DFT results

Within PET-OMat-S (machine-learned potential), trigonal ordered TlAl₀.₅Ga₀.₅S₀.₅Se₁.₅ in P3m1 (remark: doubtful: it includes the strain energy of another functional's geometry) is found to have a formation energy of -0.36 eV/atom.
Ge2Bi2Te5 in R3m (-0.5% biaxial strain in the (0001) plane) was studied in rev-vdW-DF2, where its energy relative to the unstrained cell equals 0.405 meV/atom and its mean in-plane stress, positive in tension equals -0.381 GPa.
tetragonal ordered Cd₀.₅Zn₀.₅SnO₂ in I4mm was studied in PBE+D3(BJ) (remark: doubtful), where its hole mass (harmonic mean over directions) equals 0.986 m_e.
Within DFT-PBEsol, Sr2Ca2As2O in Imm2 (on the lattice of Sr2Ca2Sb2O) is found to have a mean distance to the nearest neighbour of 2.705 Å and a mean distance from the As site to its 9 nearest neighbours of 3.354 Å.
Within MACE-MPA-0 (machine-learned potential), hexagonal ordered Ir₂Ge₀.₅Si₀.₅ in P6̄m2 is found to have a volume of 14.2 Å³/atom.
monoclinic ordered Ga₁.₅Al₀.₅O₃ in Cm (+1% biaxial strain parallel to (100), zero out-of-plane strain) was studied in PBE+SOC, where its hole mass (harmonic mean over directions) equals 3.760 m_e.
Within DFT-PBEsol, orthorhombic Ti₃Co₂NiSi₃ in Amm2 is found to have a density of states within about 0.2 eV of the Fermi level of 0.756 states/eV per atom.
Within DFT-PBEsol, orthorhombic TiW in Cmmm (uniaxial strain ∥ [010]: -1.5%) is found to have a lattice constant a of 3.153 Å, a lattice constant b of 4.436 Å, a lattice constant c of 4.453 Å, a density of 12.35 g/cm³, a mean distance to the nearest neighbour of 2.721 Å and a shortest distance from Ti to its first shell of neighbours of 2.721 Å.
MgTiO3 in C2/m (+1.5% biaxial strain in the (001) plane) was studied in DFT-PBEsol (remark: without LO-TO splitting), where its highest zone-center phonon frequency equals 817 cm-1. As measured, unstrained MgTiO3 (R-3) has a highest zone-centre phonon of 714 cm⁻¹ (powder, 293 K, Raman spectroscopy).
Within r²SCAN+SOC, cubic K₂ScBO₄ in F4̄3m is found to have a volume of 15.1 Å³/atom.
monoclinic ordered In₀.₈Al₀.₂P in Cm was studied in DFT-PBEsol, where its hole mass (harmonic mean over directions) equals 0.174 m_e.
Within DFT-PBEsol, MnO2 in Fd-3m (remark: not the ground state) is found to have a volume of 10.7 Å³/atom. Measurements on MnO2 (P42/mnm) find a volume of 9.21 Å³/atom (diffraction).
γ-TiCu (+1% biaxial strain parallel to (100), zero out-of-plane strain) was studied in DFT-PBEsol, where its density of states at the Fermi level equals 0.631 states/eV per atom, its mean Fermi velocity equals 3.850 10⁵ m/s, its energy relative to the unstrained cell equals 1.867 meV/atom and its mean in-plane stress, positive in tension equals 3.055 GPa.
tetragonal ordered InP₀.₅As₀.₅ in P4̄m2 (+2.4% biaxial strain parallel to (001), zero out-of-plane strain) was studied in PET-MAD-S 1.6+D3(BJ) (machine-learned potential) (remark: without LO-TO splitting), where its highest zone-center phonon frequency equals 280 cm-1.
wurtzite Si₀.₅Ge₀.₅ in P6₃mc (+2.4% uniaxial deformation along [112̄0], cell otherwise fixed) was studied in DFT (LDA), where its energy relative to the unstrained cell equals 6.331 meV/atom and its uniaxial stress, positive in tension equals 4.021 GPa.
Within mBJ, hexagonal KCa₄AsO₃ in P6̄m2 (remark: doubtful) is found to have a hole mass (harmonic mean over directions) of 3.402 m_e.
Within DFT-PBEsol, trigonal WMo₂CrN₄ in P3m1 (uniaxial strain ∥ [0001]: -3%) is found to have a volume of 9.3 Å³/atom.
Within DFT-PBEsol, orthorhombic W₃Ni₂Al₄ in C222 (pressurized to 5 GPa) is found to have a lattice constant a of 4.671 Å, a lattice constant b of 7.989 Å, a lattice constant c of 6.621 Å, a density of 10.44 g/cm³, a mean distance to the nearest neighbour of 2.514 Å and a shortest distance from W to its first shell of neighbours of 2.485 Å.
hexagonal MnFeGe in P6₃/mmc (under biaxial strain of -1% in the (0001) plane) was studied in DFT-PBEsol, where its volume equals 11.5 Å³/atom.
Pb2FeNbO6 in Pmm2 (spins ferromagnetic) was studied in LAK, where its largest spin moment on one atom equals 4.162 μB. As measured, PbFe0.5Nb0.5O3 (alloy, rhombohedral perovskite, R3) has an ordered moment of 2.55 μB (polycrystal, for Fe, 4.2 K, neutron diffraction).
Within DFT-PBEsol, rhombohedral ZrTaV₂N₄ in R3̄m is found to have a formation energy of -1.32 eV/atom.
tetragonal Fe₃PtNi₄ in P4/mmm (uniaxial strain ∥ [001]: +1%) was studied in EAM (force field), where its energy relative to the unstrained cell equals 0.298 meV/atom and its uniaxial stress, positive in tension equals 0.873 GPa.
BiSb3Se4Te2 in Pm (+3% biaxial strain in the (001) plane) was studied in TPSS (remark: doubtful: the gap is so narrow that the bands may be inverted), where its hole mass (harmonic mean over directions) equals 0.116 m_e.
Within DFT-PBE, tetragonal Ba₃HfTi₂O₉ in P4mm (-3.6% biaxial strain parallel to (001), zero out-of-plane strain) is found to have an energy relative to the unstrained cell of 48.30 meV/atom and a mean in-plane stress, positive in tension of -16.70 GPa.